## Sn₅O₆ (P2₁/c), under uniaxial strain of +2% in the [001] direction
HSE06@PBE results
theoretical bandgap energy: 2.17 eV

## ordered Hf₀.₂₅Zr₀.₅Ti₀.₂₅N (C2)
r²SCAN results
remark: doubtful: it includes the strain energy of another functional's geometry
formation enthalpy: -1.89 eV atom⁻¹

## Lu₂PN (P4/mmm)
WC results
density of states within about 0.2 eV of the Fermi energy: 0.075 states/eV per atom

## B2 ruthenium aluminide (Pm3̄m), P = 5 GPa
GGA-PBE results
lattice parameter a: 2.980 Å
D_calc: 8.034 g/cc
mean nearest-neighbour distance: 2.581 Å
shortest center-to-vertex distance in the Al coordination polyhedron: 2.581 Å
maximum first-shell Al–neighbour separation r_max: 2.581 Å
ΔV/V: -2.300 %
measured: RuAl (Pm-3m) at ambient pressure: a = 2.992 Å (quoted from Fleischer et al.); RuAl (B2, Pm-3m) at ambient pressure: density = 7.95 g/cm³

## Pb₃SSeTe (P3m1)
WC results
remark: doubtful
direction-averaged hole mass m_h (harmonic mean): 0.102 m0

## ordered Sc₀.₅In₀.₅N (R3̄m)
GGA-PBE results
remark: without LO-TO splitting
highest Γ-point phonon frequency: 565 cm^-1

## Ti₃AlO₆ (R3)
GGA-PBEsol results
D_calc: 4.504 g/cc
mean nearest-neighbour distance: 1.937 Å
lattice parameter a: 4.991 Å
unit cell dimension c: 13.66 Å
mean distance between the aluminum site and the 6 closest atoms: 1.919 Å

## HfMoN2 (P-6m2), at 12 GPa
GGA-PBEsol results
theoretical bandgap energy: 0.00 eV

## CoAg₂Cu (Pmm2), (001) biaxial strain, ε = -1.5%
GGA-PBEsol results
remark: doubtful
Fermi velocity averaged over the Fermi surface: 2.770 10⁵ m/s

## SiPN3 (Amm2)
PET-OMat-S (machine-learned potential) results
cell volume per atom: 11.0 Å3/atom

## ZnGeN₂ (zinc germanium nitride) (P2₁/c), under uniaxial strain of +2% in the [100] direction
PET-MAD-S 1.6 (machine-learned potential) results
cell volume per atom: 12.1 Å3/atom
measured: unstrained ZnGeN2 (Pna21): volume = 11.40 Å³/atom (diffraction)

## GeBiSbTe₄ (I4̄m2)
r²SCAN results
cell volume per atom: 32.6 Å3/atom

## BeAu4S6 (R-3m)
MACE-MPA-0 (machine-learned potential) results
remark: without LO-TO splitting
highest Γ-point phonon frequency: 296 cm^-1

## La2Si3N4O3 (P-421m)
r²SCAN results
formation enthalpy: -2.32 eV atom⁻¹

## TaVSe₅ (I4mm)
revTPSS results
density of states within about 0.2 eV of the Fermi energy: 0.654 states/eV per atom

## LuScSi₂O₇ (C2)
MACE-MPA-0 (machine-learned potential) results
cell volume per atom: 12.3 Å3/atom